Calculated properties

post-aragonite barium carbonate | HSE06 hybrid DFT | calculated minimum direct energy gap: 6.543 eV
Hg3 Se1 Sn1 Te3 (space group R3m, No. 160) | r2SCAN meta-GGA (remark: doubtful) | length of lattice vector c: 41.79 Å
Cu5 Mg1 (space group P-62m, No. 189) | r2SCAN meta-GGA | average volume per atom: 12.5 Å³ per atom
beta-magnesium molybdate, (001) plane strained biaxially by -0.75% | HSE06 hybrid DFT | calculated bandgap: 5.34 eV [expt.: MgMoO4 (C2/m): optical gap 4.97 eV (the energy at which the edge's Urbach tails converge, from 100 to 500 K, by optical absorption, on a single crystal)]
H1 La2 Li1 O3 (space group Immm, No. 71) | r2SCAN meta-GGA | formation energy per atom: -2.85 eV per atom
Fe2 Nb1 (space group Fd-3m, No. 227), constrained to the LuFe2 lattice | GGA-PBEsol | average nearest-neighbor distance: 2.621 Å | average Nb-site bond length (16 nearest neighbors): 2.938 Å
C14H24N2NiO15P4 (space group C2/c, No. 15), (001) plane strained biaxially by -1% | HSE06 hybrid DFT | calculated bandgap: 4.09 eV
hafnon (hafnium(IV) silicate), uniaxial [001] strain of -0.5% | GLLB-SC | directionally averaged hole effective mass (harmonic mean): 2.737 m_e